compound  symmetry  theory  result  lab value
NaB2O2N  Fmm2, orthorhombic  HSE06  calculated smallest direct band-gap energy E_g,dir 3.34 eV  -
AlSbO4  P2/c  r2SCAN+rVV10  calculated smallest direct band-gap energy E_g,dir 3.12 eV  -
LaOF  F-43m, cubic  HSE06  calculated smallest direct band-gap energy E_g,dir 6.73 eV  -
BiPO4  I41/amd  HSE06  calculated smallest direct band-gap energy E_g,dir 6.03 eV  -
ordered SnSe0.5S0.5  P2_1/m, monoclinic  rev-vdW-DF2  calculated smallest direct band-gap energy E_g,dir 0.86 eV  -
CsAu(IO3)4  C2, monoclinic  PBEsol  calculated smallest direct band-gap energy E_g,dir 2.35 eV  band gap = 2.6 eV
ScAlAs2  P3m1, trigonal  HSE06+D3  calculated smallest direct band-gap energy E_g,dir 1.87 eV; ρ_calc 4.32 g cm⁻³  -
Li2CaSiSe4  I-42m, tetragonal  HSE06  calculated smallest direct band-gap energy E_g,dir 2.74 eV  -
AgZnF5  P-1, triclinic  HSE06  calculated smallest direct band-gap energy E_g,dir 2.38 eV  -
Cu2BeSiSe4  I-42m  HSE06  calculated smallest direct band-gap energy E_g,dir 1.75 eV  -
Rb2PdH6  Fm-3m  HSE06  calculated smallest direct band-gap energy E_g,dir 4.50 eV  -
NbBrCl  R-3, rhombohedral  HSE06+D3  calculated smallest direct band-gap energy E_g,dir 0.85 eV; ρ_calc 5.13 g cm⁻³; energy above the lowest-energy combination of other phases 95 meV atom⁻¹  -